As measured, Cu1 Na1 O1 (I4/mmm) has a = 8.87, c = 4.67 Å (diffraction). When Cu1 Na1 O1 [I4/mmm] is calculated with DFT (r2SCAN), the ρ is 3.814 g/cm^3, the mean distance to the closest neighbouring atom is 1.999 Å, the a-axis length is 8.749 Å, the lattice parameter c is 4.665 Å and the average Na-site bond length (4 nearest neighbors) is 2.350 Å.
Experiment gives unstrained GaSe (P63/mmc) a volume of 24.24 Å³/atom (diffraction). We ran rVV10 on β-GaSe [P63/mmc] (+2% biaxial strain in the (10-10) plane) and found that its mean atomic volume is 26.6 Å^3/atom.
When Au2 Cr1 O2 [P-3m1] (+0.5% biaxial strain parallel to (0001)) is calculated with DFT (r2SCAN), the a-axis length is 2.941 Å, the lattice parameter c is 8.787 Å, the ρ is 12.06 g/cm^3, the mean distance to the closest neighbouring atom is 2.083 Å, the shortest center-to-vertex distance in the O coordination polyhedron is 1.964 Å and the distance from oxygen to the furthest atom in its first coordination sphere is 1.964 Å.
We ran DFT (PBEsol) on gadolinium pyrosilicate (Gd2Si2O7) [C2/m] (+0.75% biaxial strain parallel to (100)) and found that its largest on-site spin moment is 6.862 Bohr magnetons, its energy difference ΔE with respect to the unstrained lattice is 0.791 meV/atom and its average of the two in-plane principal stresses (tension taken as positive) is 1.268 GPa.
We ran HISS+SOC on Ca1 O6 Se1 Sn1 [P312] and found that its elastic modulus C13 is 55.48 GPa, its elastic modulus C33 is 131.1 GPa, its elastic modulus C44 is 47.25 GPa, its Poisson's ratio ν_H in the Hill approximation is 0.281, its longitudinal sound velocity v_l (polycrystalline) is 6.406 km/s and its transverse elastic wave velocity in the polycrystal is 3.537 km/s.
When In1 Pd3 Sr2 [R-3m] (at the lattice parameters of Ca2Pd3In) is calculated with hybrid DFT (HSE06) (remark: without LO-TO splitting), the highest-frequency Γ mode without LO–TO splitting is 235 cm^-1.
When Ag2 K1 O4 Rb1 [Amm2] is calculated with r2SCAN0, the calculated band-gap energy is 3.57 eV.
When Br6 Cd1 Rb2 Sn1 [R3] is calculated with hybrid DFT (HSE06), the calculated lowest direct bandgap is 2.935 eV.
We ran hybrid DFT (HSE06) on Al1 Ti1 Zr2 [P4/mmm] (at the lattice parameters of MgZr2Ti) and found that its calculated band-gap energy is 0.00 eV.
We ran DFT (PBEsol) on Al1 Ga1 S5 [I-4] (remark: doubtful) and found that its hole eff. mass (directional harmonic avg.) is 0.770 m₀.
When Hg1 Mg2 S4 Zn1 [P3m1] (at 4 GPa) is calculated with HISS, the calculated lowest direct bandgap is 2.767 eV.
When ordered Sn0.5Si0.5O2 [I-4] (at 10 GPa) is calculated with optB88-vdW, the mean atomic volume is 12.1 Å^3/atom.